{"compound": "SbSe3", "space_group": "P4/mmm, No. 123", "method": "DFT-PBEsol", "formation energy [eV/atom]": 0.10}
{"compound": "AlB2-type YB2", "method": "DFT-PBEsol", "volume [A^3/atom]": 11.8, "measured": "volume 11.98 Å³/atom (diffraction)"}
{"compound": "ordered Sc0.6In0.2Al0.2N(010)", "space_group": "Cm, No. 8", "system": "d_slab = 4.5 Å", "method": "PET-MAD-S 1.6+D3(BJ) (machine-learned potential)", "E_surf [J/m²]": 1.44}
{"compound": "Ruddlesden-Popper TiSr2O4", "space_group": "I4/mmm, No. 139", "system": "vanadium replacing Ti, 1-in-5 replacement", "method": "DFT-PBEsol", "net spin magnetisation per cell [μ_B]": 0.999, "largest single-site spin moment (m_max) [μ_B]": 0.752}
{"compound": "Ni3Pt5GeSi7", "space_group": "Pm", "method": "PET-OMat-S (machine-learned potential)", "formation energy [eV/atom]": -0.56}
{"compound": "GeSi2N4(010)", "space_group": "P21/m, No. 11", "system": "d_slab = 4.5 Å", "method": "DFT-PBEsol", "E_surf [J/m²]": 2.74}
{"compound": "cubic BaCl2", "space_group": "Fm-3m, No. 225", "method": "DFT-PBEsol", "⟨ε_∞⟩": 3.046, "long-wavelength refractive index n_∞ averaged over polarisation directions": 1.745, "optical anisotropy Δn (n_e − n_o)": 0.000, "measured": "BaCl2 (α, Pnma): refractive index 1.736"}
{"compound": "Li3As(11-20)", "space_group": "P6/mmm, No. 191", "system": "d_slab = 9.0 Å", "method": "DFT-PBEsol", "ionisation energy [eV]": 4.07}